Calculations on Mn incorporated on the Mo sublattice (Mn_Mo) in Ti4MoCu3 in P4/mmm (1 in 4) with DFT (r2SCAN) (remark: doubtful) yield a lattice parameter a of 3.109 Å, a lattice parameter c of 12.08 Å, an average distance from the dopant site to its 8 nearest neighbors of 2.626 Å and a relative change in volume per atom of -1.082 %.
Calculations on Al incorporated on the B sublattice (Al_B) (site 1 of 6) in B8N3P4As in Pmm2 (1 in 32) with hybrid DFT (HSE06) yield a lattice parameter a of 3.021 Å, a cell length b of 6.066 Å, a lattice parameter c of 8.422 Å, an average distance from the dopant site to its 2 nearest neighbors of 1.901 Å and a relative change in volume per atom of 1.545 %.
With DFT (r2SCAN), we obtain for Ge incorporated on the Al sublattice (Ge_Al) (4-fold site) in SrAg2Al2 in Cmme (1 in 12) a lattice parameter a of 6.327 Å, a cell length b of 6.326 Å, a lattice parameter c of 10.98 Å, an average distance from the dopant site to its 4 nearest neighbors of 2.695 Å and a relative change in volume per atom of -0.037 %.
Calculations on Ni incorporated on the Ru sublattice (Ni_Ru) (site 3 of 3) in Ru6RhAl7 in P4/mmm (16.7% Ni) with DFT (r2SCAN) yield a lattice parameter a of 2.979 Å, a lattice parameter c of 20.61 Å, an average distance from the dopant site to its 8 nearest neighbors of 2.531 Å and a relative change in volume per atom of -1.446 %.
Calculations on Ga incorporated on the Si sublattice (Ga_Si) in andalusite (Al2SiO5) (1 in 4) with hybrid DFT (HSE06) yield a lattice parameter a of 7.778 Å, a cell length b of 8.048 Å, a lattice parameter c of 5.612 Å, an average distance from the dopant site to its 4 nearest neighbors of 1.815 Å and a relative change in volume per atom of 2.768 %.
With DFT (r2SCAN), we obtain for Pt3Bi4Te2 in P31m a lattice parameter a of 7.124 Å and a lattice parameter c of 5.539 Å.
Calculations on Sb incorporated on the Te sublattice (Sb_Te) (site 2 of 4) in TaWS2Te2 in P3m1 (1 in 12) with r²SCAN+D3(BJ) yield a lattice parameter a of 3.337 Å, a lattice parameter c of 26.92 Å, an average distance from the dopant site to its 3 nearest neighbors of 2.962 Å and a relative change in volume per atom of -1.603 %.
With DFT (r2SCAN), we obtain for O incorporated on the N sublattice (O_N) (site 2 of 8) in InAl3N4 in Pm (1 in 16) a lattice parameter a of 7.542 Å, a cell length b of 3.185 Å, a lattice parameter c of 7.756 Å, an average distance from the dopant site to its 4 nearest neighbors of 2.061 Å and a relative change in volume per atom of 0.638 %.
Calculations on N substituting for O in Ba2YAuO6 in Fm-3m (1 in 24) with DFT (r2SCAN) yield a lattice parameter a of 8.401 Å, an average distance from the dopant site to its 2 nearest neighbors of 2.123 Å and a relative change in volume per atom of 0.460 %.
Calculations on Mg3CdZn2S6 in R3m with DFT (r2SCAN) yield a lattice parameter a of 3.961 Å and a lattice parameter c of 58.44 Å.
Calculations on Sb incorporated on the Pb sublattice (Sb_Pb) (site 5 of 5) in Pb5Sn2Se2Te5 in Cm (1 in 15) with DFT (r2SCAN) yield a lattice parameter a of 7.771 Å, a cell length b of 4.476 Å, a lattice parameter c of 26.28 Å, an average distance from the dopant site to its 6 nearest neighbors of 3.154 Å and a relative change in volume per atom of -0.279 %.
With DFT (r2SCAN), we obtain for a sheet of CoAlCl6 a lattice parameter a of 5.862 Å and a thickness excluding van der Waals radii of 2.592 Å.
Calculations on Ta5Nb5C2N3 in P3m1 with DFT (r2SCAN) yield a lattice parameter a of 3.115 Å and a lattice parameter c of 24.45 Å.
With DFT (r2SCAN), we obtain for Ge substituting for Si in Hf3Si in Pm-3n (12.5% Ge) a lattice parameter a of 5.378 Å, an average distance from the dopant site to its 12 nearest neighbors of 3.031 Å and a relative change in volume per atom of 0.393 %.
Calculations on ZnSiO3 in Pnma with DFT (r2SCAN) yield a lattice parameter a of 4.910 Å, a cell length b of 6.988 Å and a lattice parameter c of 4.811 Å.
With DFT (r2SCAN), we obtain for SrNbO3 in I4/mcm a lattice parameter a of 5.683 Å, a lattice parameter c of 8.109 Å, a D_calc of 5.795 g/cm^3, an avg. NN distance r_NN of 2.158 Å and a shortest interatomic distance d_min of 2.024 Å.
With DFT (r2SCAN), we obtain for Ni incorporated on the Fe sublattice (Ni_Fe) (14-fold site) in ZrFe3Ge2 in P63/mmc (1 in 18) a lattice parameter a of 4.002 Å, a lattice parameter c of 12.60 Å, an average distance from the dopant site to its 14 nearest neighbors of 2.700 Å and a relative change in volume per atom of -0.070 %.
Calculations on ZrNbMoN3 in P-3m1 with DFT (r2SCAN) yield a lattice parameter a of 3.000 Å and a lattice parameter c of 16.71 Å.
With DFT (r2SCAN), we obtain for Br incorporated on the I sublattice (Br_I) in a sheet of AcFI2 (1 in 18) a lattice parameter a of 4.447 Å, a thickness excluding van der Waals radii of 4.590 Å, an average distance from the dopant site to its 6 nearest neighbors of 3.212 Å and a change in the in-plane area per atom of -0.206 %.
Calculations on Ba2EuSbO6 in Fm-3m with DFT-PBEsol yield a lattice parameter a of 8.477 Å. Experiment gives Ba2EuSbO6 (Fm-3m) a = 8.489 Å.
With r²SCAN+D3(BJ), we obtain for ZrMo2O8 in P-3m1 a lattice parameter a of 5.911 Å and a lattice parameter c of 5.680 Å.
Calculations on TiNiGa in P-62m with DFT (r2SCAN) yield a lattice parameter a of 6.702 Å, a lattice parameter c of 3.157 Å, a D_calc of 7.151 g/cm^3, an avg. NN distance r_NN of 2.482 Å and a shortest interatomic distance d_min of 2.404 Å. Measurements on TiNiGa (P-62m) find a = 6.798, c = 3.167 Å (diffraction).
Calculations on P substituting for O (site 3 of 8) in BiTaO4 in P-1 (1 in 16) with hybrid DFT (HSE06) yield a lattice parameter a of 5.735 Å, a cell length b of 7.987 Å, a lattice parameter c of 7.719 Å, an average distance from the dopant site to its 2 nearest neighbors of 2.531 Å and a relative change in volume per atom of 5.554 %.
With DFT (r2SCAN), we obtain for Pb substituting for Bi in a sheet of MgBi2Te4 (1 in 8) a lattice parameter a of 4.359 Å, a thickness excluding van der Waals radii of 10.95 Å, an average distance from the dopant site to its 6 nearest neighbors of 3.206 Å and a change in the in-plane area per atom of -0.297 %.
With DFT (r2SCAN), we obtain for Fe incorporated on the Zn sublattice (Fe_Zn) in orthorhombic perovskite ZnGeO3 (1 in 8) a lattice parameter a of 5.084 Å, a cell length b of 7.307 Å, a lattice parameter c of 5.002 Å, an average distance from the dopant site to its 4 nearest neighbors of 2.099 Å and a relative change in volume per atom of 0.321 %.
With DFT (r2SCAN), we obtain for BaSrF2 in R-3m a lattice parameter a of 4.449 Å, a lattice parameter c of 19.88 Å, a D_calc of 3.844 g/cm^3, an avg. NN distance r_NN of 2.503 Å and a shortest interatomic distance d_min of 2.432 Å.
Calculations on Si incorporated on the P sublattice (Si_P) in BaScP2O8 in P-3m1 (1 in 6) with DFT (r2SCAN) yield a lattice parameter a of 5.300 Å, a lattice parameter c of 7.419 Å, an average distance from the dopant site to its 4 nearest neighbors of 1.615 Å and a relative change in volume per atom of 0.766 %.
Calculations on Al8NP7 in P-4m2 with DFT (r2SCAN) yield a lattice parameter a of 7.558 Å and a lattice parameter c of 5.300 Å.
With DFT (r2SCAN), we obtain for Ru incorporated on the Mn sublattice (Ru_Mn) in Rb2NaMnO4 in P21/m (1 in 4) a lattice parameter a of 5.974 Å, a cell length b of 5.990 Å, a lattice parameter c of 7.885 Å, an average distance from the dopant site to its 4 nearest neighbors of 1.825 Å and a relative change in volume per atom of 1.959 %.
Calculations on Sb substituting for Ge (8-fold site) in Co7Ge3Si in P3m1 (16.7% Sb) with DFT-PBEsol yield a lattice parameter a of 3.891 Å, a lattice parameter c of 9.874 Å, an average distance from the dopant site to its 8 nearest neighbors of 2.583 Å and a relative change in volume per atom of 1.612 %.
Calculations on In incorporated on the Sn sublattice (In_Sn) (next to 4 S and 2 Se) in Nb2Sn3S6Se4 in P1 (1 in 6) with r²SCAN+D3(BJ) yield a lattice parameter a of 3.630 Å, a cell length b of 5.963 Å, a lattice parameter c of 16.57 Å, an average distance from the dopant site to its 6 nearest neighbors of 2.668 Å and a relative change in volume per atom of -0.348 %.
Calculations on Al incorporated on the Ge sublattice (Al_Ge) (site 1 of 11) in Sn2Ge11Si3 in Pm (9.09% Al) with DFT (r2SCAN) yield a lattice parameter a of 7.081 Å, a cell length b of 4.043 Å, a lattice parameter c of 13.49 Å, an average distance from the dopant site to its 4 nearest neighbors of 2.500 Å and a relative change in volume per atom of 0.423 %.